## (102) Be₂SnSiP₄ surface [I-4, No. 82]
r²SCAN results
E_surf: 1.11 J/m2

## (001) SrRuIn₄ surface [Pmma, No. 51]
r²SCAN results
electron work function: 3.05 eV

## RaCd₁₈Zn₁₇Se₃₅S [Cm, No. 8]
HSEsol results
theoretical bandgap energy: 1.76 eV

## Rb₃CuF₆ [P2₁/c, No. 14]
r²SCAN results
total magnetic moment per atom: 0.00 μB per atom

## YTiNb₂₆V₂₆C₅₄ [P-3m1, No. 164]
GGA-PBEsol results
mass density: 6.97 g/cm3
decomposition energy ΔE_d (compound minus competing phases): 97 meV atom⁻¹
DOS(E_F): 0.46 per eV per atom

## tetragonal BiOCl [P4/nmm, No. 129]
r²SCAN results
ε_elec from r2SCAN: 5.42

## Hf3Ni4Si4 [Immm]
r²SCAN results
compression modulus: 189 GPa

## Sc₂PtAs [Cmcm, No. 63]
r²SCAN results
E_f: -1.34 eV per atom

## Ag₂CdSiO₄ [Pc, No. 7]
r²SCAN results
mass density: 6.18 g/cm3
decomposition energy ΔE_d (compound minus competing phases): 46 meV atom⁻¹
cohesive energy: 4.33 eV per atom

## Mg₁₅O₁₄ [P4/mmm, No. 123]
r²SCAN results
total magnetic moment per atom: 0.00 μB per atom

## Rb2Zn3Sn2S8 [Cccm]
r²SCAN results
atomic volume: 30.3 Å³/atom

## Ag₄HgGe₂S₇ [Cc, No. 9]
HSE results
atomic volume: 23.1 Å³/atom
experiment: volume 22.32 Å³/atom (diffraction)